Compound & Symmetry & Case & experiment & Method & Remark & Result \\
\hline
ordered Cd0.375Zn0.625S0.5Se0.5 & P3m1 & - & - & DFT-r2SCAN & - & conduction-band effective mass 0.15 m₀ \\
Au1 Cu5 & P-62m & - & - & DFT-PBEsol & - & average volume per atom 12 A^3/atom \\
C7H8Cl2O4 & C2 & - & - & DFT (LDA) & - & calculated minimum direct energy gap 3.377 eV \\
Ga5 Ni1 U1 & P4/mmm & - & volume 17.32 Å³/atom (diffraction) & DFT-r2SCAN & not the ground state; doubtful & average volume per atom 17 A^3/atom \\
F6 Sr1 Zr1 & Fm-3m & on the lattice of SrTiF6 & - & DFT-HSE06 & - & calculated energy band gap 9.6 eV \\
Cr1 O6 Zn3 & R3 & - & - & DD-r²SCANH & - & calculated minimum direct energy gap 1.207 eV; median ħω of optical transitions 3.493 eV \\
Ca1 La1 Ni2 Pb2 & P-3m1 & - & - & MACE-MPA-0 (machine-learned potential) & - & E_f -0.3 eV per atom \\
ordered Ni3In0.5Al0.25Ga0.25 & I4/mmm & -1.6% biaxial strain in the (001) plane & - & PET-OMat-S (machine-learned potential) & - & energy relative to the unstrained structure 3.508 meV/atom; ⟨σ∥⟩ (tension positive) -3.003 GPa \\
K2 Pd1 S2 & Pbam & - & - & DFT-HSE06 & doubtful: it includes the strain energy of another functional's geometry & E_f -1.0 eV per atom \\
Mg2SiGeO6 & C2/m & - & - & MACE-MPA-0 (machine-learned potential) & - & bulk modulus B0 183 GPa \\
Al2 Co1 Mn1 Rh2 Ti2 & P-4m2 & - & - & DFT-PBEsol & - & DOS within ~0.2 eV of EF 0.330 states/eV per atom \\
Ag1 Al1 Y1 & P-62m & - & - & WC & doubtful: it includes the strain energy of another functional's geometry & energy difference ΔE with respect to the Imm2 phase 11.75 meV/atom \\